We ran hybrid DFT (HSE06) on intermetallic VPd [Pmma] and found that its density of electronic states g(E) within roughly 0.2 eV on either side of the Fermi level is 0.907 states/eV per atom and its average Fermi velocity is 3.688 10⁵ m/s. We ran r²SCAN+D3(BJ) on TaReS$_3$Se [P3m1] and found that its density of electronic states g(E) within roughly 0.2 eV on either side of the Fermi level is 0.645 states/eV per atom. We ran N12-SX on cesium sodium arsenide (Cs$_3$Na$_3$As$_2$) [R$\bar{3}$m] and found that its cell volume per atom is 39.9 Å³/atom. We ran PET-OMat-S (machine-learned potential) on CoPtMn [Imm2] and found that its lowest q = 0 optical phonon frequency ν$_{opt}$ (minus sign if imaginary) is 141.4 1/cm. We ran mBEEF on intermetallic RhCu$_3$ [P$\bar{6}$m2] and found that its density of electronic states g(E) within roughly 0.2 eV on either side of the Fermi level is 0.680 states/eV per atom and its average Fermi velocity is 4.612 10⁵ m/s. We ran DFT (r2SCAN) on GeSn$_9$ [R3m] (under biaxial strain of -1.5% in the (0001) plane) and found that its cell volume per atom is 33.3 Å³/atom. We ran MS-PBEl on Mg$_2$CdS$_2$Se [Cmc2$_1$] and found that its cell volume per atom is 25.2 Å³/atom. When magnesium zinc oxide (Mg$_4$ZnO$_5$) [R$\bar{3}$m] (P = 3 GPa) is calculated with DFT (r2SCAN), the cell volume per atom is 9.2 Å³/atom. When intermetallic Ta$_2$W$_3$Ru$_2$ [R$\bar{3}$m] is calculated with hybrid DFT (HSE06), the ΔH$_f$ is -0.09 eV per atom. We ran DFT (r2SCAN) on titanium telluride (Ti$_5$Te) [C2/m] (at the lattice parameters of Zr$_5$Te) and found that its average distance from each atom to its closest neighbor is 2.983 angstrom and its average nearest-neighbor distance at the 10-coordinate Ti site is 3.130 angstrom. When intermetallic Ti$_3$WAl$_2$ [P$\bar{3}$m1] is calculated with RPA@r²SCAN, the ΔH$_f$ is -0.34 eV per atom. We ran PET-OMAD-S (machine-learned potential) on CaNbNO$_2$ [P4mm] and found that its elastic stiffness constant C$_{44}$ is 41.77 GPa, its Hill-averaged Poisson ratio is 0.306, its longitudinal wave velocity of the polycrystalline aggregate is 6.095 km s⁻¹, its transverse sound velocity v$_t$ of the polycrystalline aggregate is 3.219 km s⁻¹ and its Debye temperature from elastic constants is 450.7 K. We ran rev-vdW-DF2 on intermetallic Ga$_2$Al [P4/mmm] and found that its cell volume per atom is 18.8 Å³/atom. We ran hybrid DFT (HSE06) on Cd$_3$Zn$_2$Se$_4$Te [Imm2] and found that its cell volume per atom is 27.6 Å³/atom. We ran rVV10 on lithium mercury bromide (LiHgBr$_3$) [C2/m] (under biaxial strain of -1% in the (001) plane) and found that its cell volume per atom is 28.9 Å³/atom. We ran vdW-DF3-opt2 on CdBi4Sb4Se [R3m] and found that its density of electronic states g(E) within roughly 0.2 eV on either side of the Fermi level is 0.128 states/eV per atom. We ran DFT-PBEsol on YAlPAs [R3m] and found that its ΔH$_f$ is -0.68 eV per atom. We ran MS0 on ZrCuIn [P63/mmc] and found that its cell volume per atom is 18.1 Å³/atom. We ran DFT-PBEsol on indium aluminum gallium selenide (In$_2$AlGaSe$_4$) [P1] (under biaxial strain of +0.8% in the (001) plane) and found that its cell volume per atom is 26.0 Å³/atom. When hafnium platinum telluride (HfPt$_2$Te$_6$) [R$\bar{3}$] is calculated with rVV10, the cell volume per atom is 29.3 Å³/atom. We ran DFT-PBEsol on SrCaMgAsSb [Cmc21] (remark: doubtful) and found that its average electronic part of the relative permittivity is 9.957 and its directionally averaged long-wavelength refractive index is 3.155. When dimagnesium silicate [Fd$\bar{3}$m] is calculated with WC (remark: doubtful: it includes the strain energy of another functional's geometry), the ΔH$_f$ is -2.88 eV per atom. Experimentally, it has a formation enthalpy of -513.3 kcal/mol, or -3.18 eV/atom (spinel, 298 K). We ran WC on LaScPt2Zn [I-4m2] and found that its density of electronic states g(E) within roughly 0.2 eV on either side of the Fermi level is 0.721 states/eV per atom. When intermetallic Ca$_2$Mg$_3$InZn$_6$ [I4mm] is calculated with DFT-PBEsol, the density of electronic states g(E) within roughly 0.4 eV on either side of the Fermi level is 0.365 states/eV per atom and the highest Γ-point phonon frequency of the simulation cell is 238.9 1/cm. When delta-AuSn [P63/mmc] is calculated with HSE12s, the cell volume per atom is 23.0 Å³/atom. As measured, it has a volume of 22.35 Å³/atom (diffraction). When lithium hexafluorotitanate [Fm$\bar{3}$m] is calculated with DFT (r2SCAN), the strong optical absorption onset E$_{onset}$ at 10 μm⁻¹ is 5.658 eV, the optical reflectance for 589 nm light is 5.131 %, the refractive index at a wavelength of 589 nm is 1.586, the 589 nm extinction coefficient is 0.000, the refractive index at a wavelength of 193 nm is 1.771 and the 193 nm extinction coefficient is 0.823. We ran DFT (r2SCAN) on strontium disilicide [P6$_3$mc] and found that its density is 3.275 g/cc, its average distance from each atom to its closest neighbor is 2.670 angstrom, its unit-cell parameter a is 3.950 angstrom, its unit cell dimension c is 10.79 angstrom and its average nearest-neighbor distance at the 16-coordinate Sr site is 3.598 angstrom. Measurements on SrSi2 (cubic, P4332) find a density of 3.35 g/cm³. When Ba2SF2 [P-3m1] is calculated with DFT (r2SCAN) (remark: doubtful), the hole effective mass (harmonic mean over directions) is 2.619 m_0. When potassium yttrium indium oxide (K$_2$YInO$_4$) [P2/m] is calculated with DFT-PBEsol, the Hill shear modulus is 50.57 GPa, the VRH Young's modulus is 127.9 GPa, the Hill-averaged Poisson ratio is 0.264, the longitudinal wave velocity of the polycrystalline aggregate is 5.753 km s⁻¹ and the transverse sound velocity v$_t$ of the polycrystalline aggregate is 3.258 km s⁻¹. When intermetallic Y$_3$Cd$_2$Ag [P4/mmm] is calculated with hybrid DFT (HSE06) (remark: without LO-TO splitting), the maximum zone-center phonon frequency (no LO-TO splitting) is 149 1/cm. We ran PET-OMat-S (machine-learned potential) on sodium beryllium nitride (NaBeN) [Cmce] and found that its bulk modulus K is 71 GPa. When magnesium lead tin sulfide (MgPb$_3$SnS$_5$) [R3m] is calculated with hybrid DFT (HSE06), the calculated direct band gap is 0.771 eV.